First-principles data

We ran PBE0@PBE on HfSi5N8 (No. 166) and found that its calculated minimum vertical band gap is 3.962 eV.
We ran PBE+D3(BJ) on NbS2Cl2 (No. 12) (under uniaxial strain of -2.4% in the [100] direction, other dimensions fixed) and found that its calculated minimum vertical band gap is 1.292 eV.
In the lab, unstrained ScNbO4 (monoclinic wolframite-type, P2/c) shows a band gap of 4.8 eV (powder, UV-vis diffuse reflectance). We ran HSEsol on wolframite-type scandium niobate ((001) biaxial strain, ε∥ = +2%, ε⊥ = 0) and found that its calculated minimum vertical band gap is 4.893 eV.
When MgAl2ZrO6 (P4/mmm) is calculated with GGA-PBE, the calculated minimum vertical band gap is 2.626 eV.
We ran HSE06@PBE on GaAl2Sb3 (No. 44) (under uniaxial strain of +1% in the [010] direction) and found that its calculated minimum vertical band gap is 1.249 eV.
Experimentally, GaN (P63mc) has a band gap of 3.42 eV (wurtzite, 300 K). When wurtzite GaN (P63mc) is calculated with GW (G₀W₀@LDA), the calculated minimum vertical band gap is 2.934 eV.
As measured, AgI (F-43m) has a band gap of 2.91 eV (γ (zincblende), liquid-helium temperature where available). When gamma-silver(I) iodide is calculated with GW (G₀W₀@PBE), the calculated minimum vertical band gap is 2.335 eV.
We ran HSE06@PBE on InBN2 (No. 189) and found that its calculated minimum vertical band gap is 2.458 eV.